DFT results

Task: estimate the WC result for Fe (I4/mmm, #139).
Answer: volume 10.4 Å³ per atom
Experiment gives Fe (Im-3m) a volume of 11.84 Å³/atom (diffraction).

Q: What does SevenNet-l3i5+D3(BJ) (machine-learned potential) give for La4ZnAs4O (P-43m) (-3% biaxial strain in the (001) plane)?
A: The volume is 24.1 Å³ per atom.

Q: What does MEAM (force field) give for MnFeCo<sub>2</sub>Ni<sub>4</sub> intermetallic (Pmm2, #25)?
A: The volume is 11.3 Å³ per atom.

Q: What does r2SCAN meta-GGA give for the mercury sulfide HgS (P6<sub>3</sub>mc, #186)?
A: The volume is 26.2 Å³ per atom.
Experimentally, HgS (F-43m) has a volume of 25.05 Å³/atom (diffraction).

Q: What does MACE-MPA-0 (machine-learned potential) give for FeMn<sub>2</sub>Ni intermetallic (P4/mmm, #123)?
A: The volume is 11.4 Å³ per atom.

Task: estimate the DFT (PBE) result for Zn2SSe (P3m1).
Answer: volume 21.8 Å³ per atom

Task: estimate the PET-OMat-S (machine-learned potential) result for the scandium bismuth iron oxide ScBi<sub>2</sub>FeO<sub>6</sub> (R3, #146) (+2.4% biaxial strain in the (0001) plane).
Answer: volume 13.9 Å³ per atom

Q: What does rSCAN give for PtCuAl intermetallic (F-43m, #216)?
A: The volume is 15.6 Å³ per atom.

Q: What does r²SCAN+D3(BJ) give for AuCuSn<sub>2</sub> intermetallic (P-31m, #162) (+2.4% uniaxial strain along [1-100])?
A: The volume is 20.6 Å³ per atom.

Q: What does DFT (PBE) give for DyNi4B4 (P4_2/nmc)?
A: The volume is 9.9 Å³ per atom.

Task: estimate the PET-OMat-S (machine-learned potential) result for ordered Mg<sub>0.2</sub>Cd<sub>0.8</sub>S (I-4m2, #119).
Answer: volume 25.5 Å³ per atom

Q: What does DFT (PBE) give for antifluorite Na<sub>2</sub>O (-1.2% uniaxial strain along [111])?
A: The volume is 14.5 Å³ per atom.
When unstrained Na2O (Fm-3m) is measured, the volume is 14.25 Å³/atom (diffraction).